DFT results

hybrid DFT (HSE06) run on Rh6CoNiAl8 [I4/mmm] finished: D(E) averaged from about 0.4 eV below to about 0.4 eV above E_F = 0.234 states/eV per atom
SOGGA run on Na2Li4Ac2BiSb3 [No. 8] finished: atomic volume = 25.2 Å^3/atom
LDA (VWN) run on 2H β-GaSe, +0.5% uniaxial strain along [0001] finished: calculated lowest direct band-gap energy E_dir = 0.816 eV; vs experiment: unstrained GaSe (P63/mmc): smallest direct gap = 1.97 eV (powder, diffuse reflectance)
hybrid DFT (HSE06) run on Ta2TiNb12 [I4/m], -1.5% uniaxial strain along [001] finished: calculated band gap = 0.00 eV
PET-OMat-S (machine-learned potential) run on Ba2CoAuN [No. 123], -0.5% biaxial strain in the (001) plane finished: atomic volume = 23.9 Å^3/atom
OFR2 run on AuIn2 [No. 62], -2% biaxial strain in the (001) plane finished: calculated band gap = 0.00 eV; vs experiment: unstrained AuIn2 (Fm-3m): band gap = 0 eV (a metal, no gap)
MACE-MPA-0 (machine-learned potential) run on BaTi2O5 [No. 12], at 12 GPa finished: atomic volume = 12.1 Å^3/atom; vs experiment: BaTi2O5 (C2/m) at ambient pressure: volume = 12.68 Å³/atom (diffraction)
DFT (LDA) run on cubic perovskite SrSiO3 finished: calculated lowest direct band-gap energy E_dir = 3.462 eV
LAK run on CsCdH3 [No. 221] finished: ΔH_f = -0.12 eV atom⁻¹
DFT-PBEsol run on Sr2Zn3Al5 [No. 115], +3% biaxial strain in the (110) plane finished: calculated band gap = 0.00 eV
hybrid DFT (HSE06) run on CaNiSi2 [P63/mmc], +2% uniaxial strain along [0001] finished: atomic volume = 17.6 Å^3/atom
hybrid DFT (HSE06) run on K2BaMnV2O8 [P-3m1], +2% biaxial strain in the (11-20) plane finished: magnetization M = 0.36 μB/atom
GW (G₀W₀@HSE06) run on ordered Rb1.5KLi0.5Sb [No. 166] finished: calculated band gap = 1.67 eV
r2SCAN+D3(BJ) run on Lu2S3 [No. 62] finished: reciprocal of the direction-averaged inverse hole effective mass = 0.538 m0
B1WC run on In2Al3As4Sb [I-4m2] finished: calculated band gap = 1.42 eV
revPBE0 run on C4H12Br4FeAs [No. 216], +1.5% shear strain between [001] and [110] (remark: doubtful: the step to a band edge, which was taken from another method's bands, may not hold here) finished: calculated band gap = 3.99 eV
BEEF-vdW run on Sr3Al2In4 [C2/m] (remark: doubtful: it includes the strain energy of another functional's geometry) finished: ΔH_f = -0.31 eV atom⁻¹
HSE06+D3 run on Zr2SnS6 [No. 164], -3.6% biaxial strain in the (0001) plane, other dimensions held finished: mean nearest-neighbour distance = 2.526 angstrom, shortest S–X distance (X in the first shell) = 2.523 angstrom, longest center-to-vertex distance in the S coordination polyhedron = 2.527 angstrom
CAM-B3LYP+SOC run on Ga4Al3N7 [R3m] finished: calculated lowest direct band-gap energy E_dir = 6.417 eV
r2SCAN+D3(BJ) run on NbSn2SSe5 [No. 156], at 1.5 GPa finished: a-axis length = 3.671 angstrom, cell parameter along the c axis = 17.91 angstrom, mass density = 6.017 g/cc, mean nearest-neighbour distance = 2.633 angstrom, shortest Nb–X distance (X in the first shell) = 2.629 angstrom, longest center-to-vertex distance in the Nb coordination polyhedron = 2.631 angstrom
DFT-PBEsol run on double perovskite Ba2LuRuO6 finished: magnetization M = 0.29 μB/atom
hybrid DFT (HSE06) run on MgScAlTe4 [I-4] finished: atomic volume = 34.8 Å^3/atom
DFT (r2SCAN) run on Ti2V3N5 [No. 187] finished: D(E) averaged from about 0.2 eV below to about 0.2 eV above E_F = 0.231 states/eV per atom, spin polarization ratio near the Fermi energy = -59.33 %, maximum local spin moment = 0.642 μ_B
SCAN+rVV10 run on AgAlClBr3 [No. 1] (remark: doubtful) finished: reciprocal of the direction-averaged inverse hole effective mass = 2.229 m0